When LiGdHg10Se4S8 [Pc] is calculated with r²SCAN+rVV10 (remark: the magnetic order is undecided), the magnetization M is 0.29 Bohr magnetons per atom.
When AlNaO2 [Cm] is calculated with r²SCAN, the ε_elec from r2SCAN is 2.51.
We ran r²SCAN on the (212) AlCuTm2 surface [P4/mmm] and found that its work function φ is 3.28 eV.
We ran r²SCAN on the (10-12) As5Co2Mn3 surface [P63/mmc] and found that its surface energy σ is 1.05 J m-2.
When Al3AsS3 [Pmm2] is calculated with r²SCAN+rVV10, the D_calc is 2.71 g/cc, the signed distance to the hull of all other phases (positive above) is 40 meV/atom and the E_coh is 4.39 eV per atom.
We ran r²SCAN on N9PRaSi5 [Cm] and found that its shear modulus μ is 116 GPa and its tensile modulus is 289 GPa.
When Ru5Si [P-62m] is calculated with r²SCAN, the magnetization M is 0.00 Bohr magnetons per atom.
We ran r²SCAN on Co8Ga7Ge5 [P1] and found that its ΔEf is -0.05 eV per atom.
We ran HSE06+D3 on CdNa2Se4Si [I-42m] and found that its ΔEf is -0.84 eV per atom.
When FeRb8S16Sb7 [C2] is calculated with r²SCAN+rVV10, the volume is 31.6 Å³ per atom.
When Ni2O8PbV2 [R-3] is calculated with r²SCAN+U, the shear modulus μ is 42 GPa and the tensile modulus is 109 GPa.
We ran r²SCAN+rVV10 on chalcopyrite CuGaS2 and found that its shear modulus μ is 39 GPa and its tensile modulus is 102 GPa.
When cubic BaFeO3 [Pm-3m] is calculated with r²SCAN+U, the maximum atomic magnetic moment μ_max is 3.60 μB, the saturation magnetization is 0.75 T, the magnitude of the spin polarization at the Fermi level is 63 % and the magnetic energy difference ΔE = E_other − EFM (lowest-energy other order) is 30 meV per magnetic atom. Experiment gives it a saturation moment per atom of 0.7 μB (cubic perovskite, powder, in a saturating field, magnetisation).
We ran r²SCAN+rVV10 on Hf10Pb2PdZn3 [Amm2] and found that its D_calc is 12.47 g/cc, its signed distance to the hull of all other phases (positive above) is 55 meV/atom, its E_coh is 5.38 eV per atom and its total DOS at the Fermi energy is 0.64 per eV per atom.
We ran r²SCAN on AgBO2 [Cc] and found that its compression modulus is 25 GPa.
When C6Hf5O2Ta2 [P-3m1] is calculated with PBEsol, the magnetization M is 0.00 Bohr magnetons per atom.
We ran r²SCAN+rVV10 on Tl2Ga2SiSe6 [I4/mcm] and found that its volume is 27.2 Å³ per atom.
We ran r²SCAN on Au2C2TaV2 [P63/mmc] and found that its maximum atomic magnetic moment μ_max is 0.58 μB, its saturation magnetization is 0.00 T, its magnitude of the spin polarization at the Fermi level is 0.00 % and its magnetic energy difference ΔE = E_other − EFM (lowest-energy other order) is -6.7 meV per magnetic atom.
We ran r²SCAN on Re3V2W3Zr4 [R-3m] and found that its volume is 17.6 Å³ per atom.
When the (001) Cd5InLiS7 surface [Pm] (against: water) is calculated with r²SCAN+rVV10 (remark: from the mean of two unlike faces), the E_vac − E_VBM (semilocal DFT) is 6.86 eV and the depth of the conduction band minimum below the vacuum level in semilocal DFT is 5.25 eV.
When AsAuCs2Mg [Cmcm] is calculated with r²SCAN, the volume is 34.3 Å³ per atom.
When thortveitite-type In2O7Si2 is calculated with HSE06, the calculated direct band gap is 4.79 eV and the calculated E_gap with SO coupling is 4.72 eV.
We ran r²SCAN on CoIr [Pmma] and found that its shear modulus μ is 124 GPa and its tensile modulus is 324 GPa.
When the (10-12) surface of V5S8 [P63/mmc] is calculated with r²SCAN, the work function φ is 5.20 eV.
We ran r²SCAN on O3ScZr3 [Pm-3m] and found that its D_calc is 6.54 g/cc, its signed distance to the hull of all other phases (positive above) is 194 meV/atom, its E_coh is 6.68 eV per atom and its total DOS at the Fermi energy is 0.36 per eV per atom.
When C2Cr2Fe [Cmcm] is calculated with r²SCAN, the shear modulus μ is 125 GPa and the tensile modulus is 311 GPa.
We ran r²SCAN on N8ThY7 [Fm-3m] and found that its D_calc is 6.67 g/cc, its signed distance to the hull of all other phases (positive above) is 5 meV/atom, its E_coh is 6.50 eV per atom and its total DOS at the Fermi energy is 0.12 per eV per atom.
We ran HSE06 on CaHfO8Ta2 [C2/c] and found that its ε(0) is 19.5.
When Pb5O6 [R3c] is calculated with r²SCAN, the ΔEf is -1.01 eV per atom.
We ran r²SCAN+rVV10 on the (310) surface of HgCd2Te2Se [Cmc21] and found that its surface energy σ is 0.32 J m-2.
When CsCo2Al9 [P6/mmm] is calculated with r²SCAN, the compression modulus is 78 GPa.
When La4O16SiV3 [P1] is calculated with r²SCAN+U, the ΔEf is -3.17 eV per atom.